First-principles data

half-Heusler ScAuSn by r2SCAN → mean atomic volume 22.5 Å3/atom [measured: volume = 22.04 Å³/atom (diffraction)]
LiBeN (space group P2₁/c, #14) by HSE06 → calculated E_gap 3.90 eV
Li4Pt3Si (space group R32) by r2SCAN → formation energy -0.75 eV/atom
TiV₂O₄ (space group Fd3̄m, #227) by r²SCAN+U → net magnetic moment μ 0.00 μB per atom
chalcopyrite ZnSiAs₂ (space group I4̄2d, #122) by r²SCAN+rVV10 → mean atomic volume 21.2 Å3/atom
Rh₄Zn₃As (space group P4/mmm, #123) by PBEsol → shear elastic modulus 79 GPa, E-modulus 209.6 GPa
pyrochlore Y₂Ru₂O₇ by PBEsol+DMFT at 600 K → magnetic-ion share of the DOS at whichever edge of that gap has the smaller share 0.00 %
MoCoSi (space group Pnma), (012) surface by r2SCAN → workfunction 4.47 eV